We ran PBE+D3(BJ) on a sheet of VS2 (two layers, parallel, S over a hollow) and found that its unit cell dimension a is 3.137 Å, its mean nearest-neighbor separation is 2.343 Å, its vertical distance between the top and bottom atoms is 8.774 Å and its centre-to-centre interlayer spacing is 5.789 Å.
When A15 Mo3Al in Pm-3n is calculated with PET-MAD-S 1.6 (machine-learned potential), the enthalpy of formation is -0.25 eV/atom.
When Au (Fm-3m) is measured, the density is 19.3 g/cm³ (fc cubic, 293 K) and a = 4.079 Å (cubic, 300 K). When gold is calculated with GGA-PBE, the theoretical density is 18.21 g/cm3, the mean nearest-neighbor separation is 2.939 Å, the unit cell dimension a is 4.157 Å and the average distance from Au to its 12 nearest neighbors is 2.939 Å.
When a 2D slab of tantalum disulphide (double layer, interlayer rotation 180°, S–S eclipsed across the interface) is calculated with LDA, the WF is 6.27 eV.
We ran SevenNet-0 (machine-learned potential) on Mn2NiCuBiSb in P-4m2 (2 + 2 superlattice) and found that its arithmetic mean of the Voigt and Reuss shear moduli is 21.55 GPa, its polycrystalline Young's modulus (Hill) is 59.81 GPa, its single-crystal elastic constant C11 is 119.8 GPa, its single-crystal elastic constant C12 is 72.33 GPa, its single-crystal elastic constant C13 is 74.87 GPa and its single-crystal elastic constant C33 is 117.3 GPa.
When tetragonal HfCo2Si in P4/mmm is calculated with r²SCAN (remark: doubtful: it includes the strain energy of another functional's geometry), the enthalpy of formation is -0.33 eV/atom.
When trigonal In3AsSb2 in P3m1 is calculated with GGA-PBE, the average DOS within approximately ±0.4 eV of the Fermi level is 0.054 states/eV per atom.
In the lab, GdPtBi (F-43m) shows an ordered moment of 7.6 μB (half-Heusler (MgAgAs type), for Gd, 0 K, neutron powder diffraction). We ran RPBE on cubic GdPtBi in F-43m and found that its maximum atom-resolved spin moment is 7.048 Bohr magnetons.
When orthorhombic SrPbBiTaO6 in Amm2 ((2+2) SL) is calculated with GGA-PBEsol, the enthalpy of formation is -2.05 eV/atom.
We ran r²SCAN on YAlO3 in R-3c and found that its hole effective mass m_h* harmonically averaged over directions is 0.950 m_0.
When triclinic ordered In0.25Ga0.25Al0.5As0.75Sb0.25 in P1 ((1+1) SL) is calculated with GW (G0W0 from PBE), the computed energy gap is 1.23 eV.
We ran rev-vdW-DF2 on a 2D slab of GeSb2STe3 (double layer, interlayer rotation 180°, Te–Te eclipsed across the interface) (remark: doubtful: the k-mesh, or the interpolation on it, may be too coarse) and found that its WF is 4.43 eV.
When a 2D slab of cadmium diiodide (bilayer, parallel stacking, I over Cd) is calculated with PBE+D3(BJ), the unit cell dimension a is 4.242 Å, the mean nearest-neighbor separation is 3.003 Å, the vertical distance between the top and bottom atoms is 10.36 Å and the centre-to-centre interlayer spacing is 6.883 Å.
When CuAu-ordered GaSb0.5As0.5 ((1+1) SL) is calculated with GGA-PBEsol, the mean atomic volume is 25.5 Å^3/atom.
We ran GW (G0W0 from PBE) on InAlSbP in Pmm2 and found that its computed energy gap is 0.79 eV.
When a 2D slab of indium(II) selenide (180°-twisted bilayer, Se-on-In stacking) is calculated with HSE, the computed min. direct gap is 1.851 eV.
When tetragonal zinc monoxide in P4/nmm is calculated with r2SCAN+rVV10 (remark: doubtful), the average DOS within approximately ±0.4 eV of the Fermi level is 0.035 states/eV per atom.
When tetragonal ordered Al0.5In0.5BSb2 in P-4m2 ((2+2) SL) is calculated with r2SCAN+D4, the average DOS within approximately ±0.4 eV of the Fermi level is 0.093 states/eV per atom.
When a 2D slab of PbSb2Te4 is calculated with GGA-PBE (remark: doubtful: it includes the strain energy of another functional's geometry), the enthalpy of formation is -0.19 eV/atom.
When monoclinic titanic chloride in P2/c is calculated with PBE+D3(BJ) (remark: doubtful), the electron effective mass m* is 3.80 m_0.
When tetragonal Ti2FeNiSn2 in P-4m2 ((2+2) SL) is calculated with GGA-PBE, the average DOS within approximately ±0.4 eV of the Fermi level is 0.776 states/eV per atom, the near-E_F spin polarization is -34.86 % and the maximum atom-resolved spin moment is 1.522 Bohr magnetons.
When InAlO3 in Cm is calculated with GGA-PBEsol, the average distance from In to its 4 nearest neighbors is 2.084 Å.
When tetragonal CsSnBr2Cl in P4/mmm is calculated with GGA-PBEsol (remark: doubtful: the gap is so narrow that the bands may be inverted), the electron effective mass m* is 0.06 m_0.
We ran PBE+D3(BJ) on a sheet of VSSe (two layers, parallel, Se over V) and found that its net magnetic moment μ is 0.18 Bohr magnetons per atom.